Computed values

Al6 Cu1 Ni2 Pt1 (P3m1) by r²SCAN => V/N 14.5 Å³/atom
Bi2O2S (I4/mmm) by GGA-PBE => V/N 18.2 Å³/atom
Al1 Ga1 (P4/mmm) by r²SCAN => V/N 16.5 Å³/atom
Cd1 Cu1 O4 Sn2 (P4mm) by PBE+D3(BJ) => V/N 14.8 Å³/atom
zinc aluminate spinel (Fd$\bar{3}$m) by rigid-ion Morse (force field) => V/N 9.3 Å³/atom [experimental value: volume = 9.46 Å³/atom (diffraction)]
In1 N3 Sc2 (C2/m) by GGA-PBE => V/N 12.0 Å³/atom
SnC (P63mc) by SevenNet-0 (machine-learned potential) => V/N 16.4 Å³/atom
CrBr3 (R-3) by DFT-LDA => V/N 24.0 Å³/atom [experimental value: volume = 25.74 Å³/atom (diffraction)]
Ca1 K5 P3 Sr1 (I$\bar{4}$m2) by r²SCAN => V/N 32.4 Å³/atom
graphite (carbon) (P6$_3$/mmc) by rev-vdW-DF2 => V/N 8.7 Å³/atom [experimental value: volume = 8.82 Å³/atom (diffraction)]
Cd1 Mg3 (P6$_3$/mmc) by RPBE => V/N 22.5 Å³/atom
Al1 In1 (P4/mmm) by GGA-PBE => V/N 22.2 Å³/atom